LaMn2Si2 (I4/mmm) by PBEsol -> density 6.147 g cm⁻³, average nearest-neighbor distance ⟨d$_{NN}$⟩ 2.506 angstrom, a 3.964 angstrom, lattice constant c 10.49 angstrom, average distance from the La site to its 16 nearest neighbors 3.199 angstrom [lab value: a = 4.116, c = 10.615 Å (295 K, powder X-ray diffraction)]
PbSi4C7 (P-6), -1.5% uniaxial strain along [1-100] by PBE+D3(BJ) -> a 5.290 angstrom, lattice constant c 6.552 angstrom, density 4.179 g cm⁻³, average nearest-neighbor distance ⟨d$_{NN}$⟩ 1.689 angstrom, shortest C–neighbor distance in the first coordination shell 1.429 angstrom, maximum first-shell C–neighbour separation r$_{max}$ 1.794 angstrom
L12 scandium trialuminide, -0.75% (001) biaxial strain by PET-OMat-S (machine-learned potential) -> total energy per atom referenced to zero strain 1.179 meV/atom, avg. in-plane stress (+ = tension) -1.477 GPa
monoclinic PdNi$_2$ (No. 15), +0.8% (010) biaxial strain by PET-OMat-S (machine-learned potential) -> mean atomic volume 12.5 Å³ per atom
orthorhombic GaIn$_2$AsSb$_2$ (No. 44) by PBEsol -> mean atomic volume 30.3 Å³ per atom
InAlN2 (R3m), on the lattice of InGaN2 by r²SCAN -> softest optical mode frequency at q = 0 (negative if unstable) 151.1 cm^-1
rhombohedral ordered HgSe$_{0.25}$Te$_{0.75}$ (No. 160) by PBE (remark: without LO-TO splitting) -> ω$_{max}$(Γ) 148 cm^-1
InAl3As4 (Amm2) by HSE03 -> calculated band gap E$_g$ 1.76 eV
TiBrCl (P4/nmm) by LDA -> magnetic moment 0.67 μB per atom
Na$_2$NiAlF$_7$ weberite by PBEsol -> magnetic moment 0.18 μB per atom [lab value: saturation moment per atom 0.0136 μB (spontaneous moment, extrapolated to 0 K, magnetisation)]
tetragonal Co$_2$FeIn (No. 123) by MACE-MPA-0 (machine-learned potential) (remark: without LO-TO splitting) -> ω$_{max}$(Γ) 213 cm^-1
B1 gallium nitride by WC -> calculated band gap E$_g$ 0.51 eV [lab value: GaN (2H, P63mc): band gap 3.4 eV]
orthorhombic aluminum antimonide (No. 59), -0.8% (100) biaxial strain by PBE -> a 4.078 angstrom, unit-cell parameter b 5.638 angstrom, lattice constant c 4.103 angstrom, density 5.236 g cm⁻³, average nearest-neighbor distance ⟨d$_{NN}$⟩ 2.858 angstrom, shortest Al–neighbor distance in the first coordination shell 2.858 angstrom [lab value: unstrained AlSb (zincblende, F-43m): density 4.3 g/cm³ (300 K)]
orthorhombic ordered Hf$_{0.5}$Zr$_{0.5}$O$_2$ (No. 59), -1% (001) biaxial strain by PBEsol -> a 3.533 angstrom, unit-cell parameter b 3.534 angstrom, lattice constant c 10.36 angstrom, density 8.573 g cm⁻³, average nearest-neighbor distance ⟨d$_{NN}$⟩ 2.057 angstrom, shortest Zr–neighbor distance in the first coordination shell 2.062 angstrom
PtNi3Al4 (R3) by PBEsol -> density 7.843 g cm⁻³, average nearest-neighbor distance ⟨d$_{NN}$⟩ 2.423 angstrom, a 6.583 angstrom, lattice constant c 8.107 angstrom, average distance from the Al site to its 13 nearest neighbors 2.677 angstrom
trigonal ordered Ga$_{0.5}$Al$_{0.5}$N (No. 156), P3m1-ordered, unlike-pair fraction 33% by LDA -> calculated band gap E$_g$ 2.84 eV
CrMoN2 (P3m1) by MACE-MPA-0 (machine-learned potential) -> enthalpy of formation -0.43 eV/atom
monoclinic ordered In$_{0.75}$Ga$_{0.25}$N (No. 6), -2% (001) biaxial strain by PET-OMAD-S (machine-learned potential) -> mean atomic volume 14.1 Å³ per atom
rhombohedral Cs$_2$LiInCl$_6$ (No. 166), +1.6% (0001) biaxial strain by PBEsol -> calculated E$_g$^dir 3.337 eV
monoclinic Li$_4$RuIrO$_6$ (No. 5), +2.4% (010) biaxial strain by PBE -> calculated band gap E$_g$ 0.00 eV
orthorhombic NaSrMnO$_3$ (No. 64) by PBE+U -> largest single-site spin moment (m$_{max}$) 3.890 Bohr magnetons
monoclinic W$_2$MoS$_4$Se$_2$ (No. 8) by PBE+D3(BJ) -> mean atomic volume 18.3 Å³ per atom
orthorhombic ScTaGa$_2$As$_2$ (No. 22) by rSCAN -> electronic DOS in a window of about ±0.2 eV centered on the Fermi energy 0.359 states/eV per atom
BaPbTi2O6 (Pmm2) by PBE (remark: doubtful: it relaxed to a cell whose proportions differ from the given one's by over 8%) -> m$_h$* (harmonic average over directions) 1.422 mₑ